DFT results

1. B-Ta2O5 [C2/c, no. 15]: PBEsol theoretical energy gap 3.09 eV [experimental value: Ta2O5 (phase not stated): band gap 4.0 eV (approximate)]
2. Sn2ZrHfO8 [P2, no. 3]: MACE-MPA-0 (machine-learned potential) volume per atom 12.5 Å³ per atom
3. SnHfSrPbO6 [P4/mmm, no. 123]: MACE-MPA-0 (machine-learned potential) volume per atom 14.1 Å³ per atom
4. InScO3 [R-3c, no. 167]: PBEsol direction-averaged hole mass mh (harmonic mean) 0.747 mₑ
5. L12 FePt3 [Pm-3m, no. 221]: MACE-MPA-0 (machine-learned potential) (remark: not the ground state) GH 99.54 GPa, aggregate Young's modulus Y (VRH) 263.3 GPa, elastic tensor component C11 346.9 GPa, elastic tensor component C12 198.1 GPa, elastic tensor component C44 121.0 GPa, Poisson's ratio from the Hill-averaged bulk and shear moduli 0.323
6. LaFeO3 [Pm-3m]: PBEsol volume per atom 11.0 Å³ per atom [experimental value: LaFeO3 (Pnma): volume 12.14 Å³/atom (275 K, diffraction)]
7. GaInSeTe [R3m, no. 160], -2% biaxial strain in the (0001) plane: LDA energy relative to the unstrained structure 5.915 meV/atom, mean biaxial stress (tension positive) -1.693 GPa
8. NbMoO5 [I4mm]: r2SCAN electronic density of states near the Fermi level (within about 0.2 eV) 0.279 states/eV per atom